Calculated properties

compound	space group	system	theory	remark	result	experiment
L12 MnNi3	Pm-3m, no. 221	-2% uniaxial strain parallel to [110]	PET-OMat-S (machine-learned potential)	without LO-TO splitting	highest-frequency Γ mode without LO–TO splitting 297 cm⁻¹	-
Fe5In	P-3m1, no. 164	-	optB88-vdW	-	magnetic moment 1.92 μ_B/atom	-
NaAg2ScCl6	R-3, no. 148	-1% uniaxial strain parallel to [1-100]	r²SCAN	-	V/N 23.9 Å³ per atom	-
Cs2CaCd2Te4	C2/m, no. 12	-	LDA	doubtful: it includes the strain energy of another functional's geometry	ΔHf -0.95 eV per atom	-
MgCuO2	Cmme	+3% uniaxial strain along [010]	r²SCAN	-	V/N 9.4 Å³ per atom	-
Mg2BiAsP2	P1, no. 1	-	TPSS	doubtful: the cell and its end members may not have kept one structure	ΔH_mix relative to Mg2AsP3 (C2) and Mg2Bi3As (C2) 20.95 meV/atom	-
CeCoGe3	I4mm	-0.5% uniaxial strain along [100]	GGA-PBEsol	-	V/N 17.4 Å³ per atom	unstrained CeCoGe3 (I4mm): volume = 18.34 Å³/atom (diffraction)
Tl4Pt2S2TeSe	Cm, no. 8	-	PET-OMAD-S (machine-learned potential)	-	V/N 25.4 Å³ per atom	-